Computed values

* infinite-layer CaCuO2: hybrid DFT (HSE06) (remark: without LO-TO splitting) highest zone-center phonon 596 cm-1 [experiment: CaCuO2 (infinite-layer, P4/mmm): highest zone-centre phonon = 573 cm⁻¹ (film, 300 K, infrared reflectivity)]
* wurtzite gallium(III) arsenide (P63mc), -3% biaxial strain in the (11-20) plane: DFT (PBEsol) (remark: without LO-TO splitting) highest zone-center phonon 284 cm-1 [experiment: GaAs (P63mc): highest zone-centre phonon = 267 cm⁻¹ (nanostructure, Raman scattering at room temperature)]
* CaSnWO6 (P312): DFT (r2SCAN) (remark: without LO-TO splitting) highest zone-center phonon 782 cm-1
* Mo2ReSSe5 (Cm), -0.8% biaxial strain in the (001) plane: rVV10 (remark: without LO-TO splitting) highest zone-center phonon 362 cm-1
* indium(III) antimonide-IV (Cmcm): DFT (PBEsol) (remark: without LO-TO splitting) highest zone-center phonon 134 cm-1 [experiment: InSb (zincblende, F-43m): highest zone-centre phonon = 179.6 cm⁻¹ (300 K, polarized micro-Raman)]
* CdInPTe (R3m): DFT (r2SCAN) (remark: without LO-TO splitting) highest zone-center phonon 288 cm-1
* LaAuSe2 (Pnnm), -1.5% biaxial strain in the (010) plane: hybrid DFT (HSE06) (remark: without LO-TO splitting) highest zone-center phonon 230 cm-1
* BaSrO4 (Cmmm), -1% biaxial strain in the (100) plane: r²SCAN+D4 (remark: without LO-TO splitting) highest zone-center phonon 942 cm-1
* CdNiSnSe4 (I-4), on the lattice of CdZnSnSe4: MACE-MPA-0 (machine-learned potential) (remark: without LO-TO splitting) highest zone-center phonon 203 cm-1
* C40 chromium disilicide, -3% biaxial strain in the (0001) plane: hybrid DFT (HSE06) (remark: without LO-TO splitting) highest zone-center phonon 538 cm-1 [experiment: unstrained CrSi2 (P6422): highest zone-centre phonon = 456 cm⁻¹ (single crystal, 295 K, circularly polarised Raman)]
* CdZn7S6Se2 (P3m1): DFT (PBEsol) (remark: without LO-TO splitting) highest zone-center phonon 340 cm-1
* TaNb5N6 (P-6m2): DFT (PBEsol) (remark: without LO-TO splitting) highest zone-center phonon 666 cm-1